First-principles data

We ran GGA-PBEsol on Ta3Ni2Si (space group Fd-3m) (at 10 GPa) (remark: doubtful: the average over energy may be far from the value at the Fermi level itself, and can even change the other way) and found that its density of states within about 0.4 eV of the Fermi energy is 0.825 states/eV per atom.

We ran rSCAN on ZrHfSi2O8 (space group P1) (remark: doubtful: it includes the strain energy of another functional's geometry) and found that its formation energy from the elements is -3.29 eV per atom.

We ran r2SCAN meta-GGA on AlIn3N4 (space group Cm) (ε_biax = -1.5% in the (001) plane) and found that its a-axis lattice constant is 12.42 angstrom, its unit-cell parameter b is 3.372 angstrom, its unit-cell edge length c is 5.993 angstrom, its ρ is 6.353 g/cm3, its mean nearest-neighbour distance is 2.011 angstrom and its shortest N–neighbor distance in the first coordination shell is 1.899 angstrom.

When AlGaInAs3 (space group P3m1) is calculated with PET-OMat-S (machine-learned potential), the lowest zone-centre optic mode frequency (negative when imaginary) is 43.85 cm-1.

We ran DFT-LDA on In3Au (space group C2/m) (ε_biax = -2.25% in the (001) plane) and found that its density of states within about 0.2 eV of the Fermi energy is 0.393 states/eV per atom.

Experiment gives unstrained BaSnS2 (P21/c) a volume of 28.57 Å³/atom (diffraction). When BaSnS2 (space group P21/c) (+2% uniaxial strain along [010]) is calculated with r2SCAN+rVV10, the volume is 29.2 Å³ per atom.

We ran SCAN on TiTaN2 (space group Imm2) and found that its formation energy from the elements is -1.45 eV per atom.

We ran GGA-PBEsol on PtScSb (space group F-43m) (lattice parameters set to ScNiSb values) and found that its mean nearest-neighbour distance is 2.612 angstrom and its avg. NN distance at the Pt site (8 neighbors) is 2.612 angstrom.

We ran LDA (VWN) on cubic hafnia and found that its conduction-band effective mass is 0.79 m₀.

When GaAlIn4Sb6 (space group P3m1) is calculated with PET-MAD-S 1.6 (machine-learned potential), the volume is 33.0 Å³ per atom.

When NbHfTe4 (space group P2/m) (lattice parameters set to HfVTe4 values) is calculated with GGA-PBE, the density of states within about 0.2 eV of the Fermi energy is 0.587 states/eV per atom.

We ran GGA-PBE on TiPdAlAs (space group Pmn21) (+0.8% uniaxial strain along [010]) and found that its a-axis lattice constant is 3.577 angstrom, its unit-cell parameter b is 5.871 angstrom, its unit-cell edge length c is 6.529 angstrom, its ρ is 6.205 g/cm3, its mean nearest-neighbour distance is 2.551 angstrom and its shortest As–neighbor distance in the first coordination shell is 2.562 angstrom.

We ran MACE-MPA-0 (machine-learned potential) on CaTa2Pb2 (space group P4/nmm) and found that its formation energy from the elements is 0.62 eV per atom.

When CoVSi2 (space group P4/mmm) is calculated with GGA-PBE, the volume is 11.8 Å³ per atom.

When Al2InP2As (space group Imm2) is calculated with PET-OMAD-S (machine-learned potential), the elastic Debye temperature θ_D is 360.2 K.

When Ga2AsN (space group P-4m2) is calculated with PBE+D3(BJ), the volume is 17.0 Å³ per atom.

We ran HSE03 on GaInLu2Se6 (space group P-6m2) (at 6 GPa) (remark: doubtful: the step to a band edge, which was taken from another method's bands, may not hold here) and found that its theoretical electronic band gap is 0.00 eV.

We ran GGA-PBEsol on Pd2EuSi2 (space group I4/mmm) and found that its formation energy from the elements is -0.91 eV per atom.

When La2InAl2Sb (space group Imm2) is calculated with GGA-PBE, the formation energy from the elements is -0.56 eV per atom.

Experiment gives unstrained Au2Pb (Fd-3m) a volume of 20.75 Å³/atom (diffraction). We ran PET-OMAD-S (machine-learned potential) on Au2Pb (space group Fd-3m) (+0.8% biaxial strain in the (001) plane) and found that its volume is 21.0 Å³ per atom.

When NbTaN2 (space group P-6) (+3% biaxial (0001) strain at constant perpendicular cell length) is calculated with GGA-PBEsol, the mean nearest-neighbour distance is 2.112 angstrom, the shortest N–neighbor distance in the first coordination shell is 2.069 angstrom and the longest N bond length in the first coordination shell is 2.205 angstrom.

Experimentally, CdSe (P63mc) has a bulk modulus of 53 GPa. When wurtzite cadmium selenide is calculated with PBE+D3(BJ), the bulk modulus B is 50 GPa.

We ran optB88-vdW on Na5Cl4Br (space group R-3m) (-2.25% biaxial strain in the (0001) plane, other dimensions held) and found that its average in-plane normal stress (+ tensile, − compressive) is -1.583 GPa.

When Cd5Cu2 (space group P6_3/mmc) (ε_[0001] = +1.5%, uniaxial) is calculated with GGA-PBE, the a-axis lattice constant is 8.326 angstrom, the unit-cell edge length c is 8.954 angstrom, the ρ is 8.515 g/cm3, the mean nearest-neighbour distance is 2.705 angstrom, the shortest Cu–neighbor distance in the first coordination shell is 2.642 angstrom and the longest Cu bond length in the first coordination shell is 3.166 angstrom.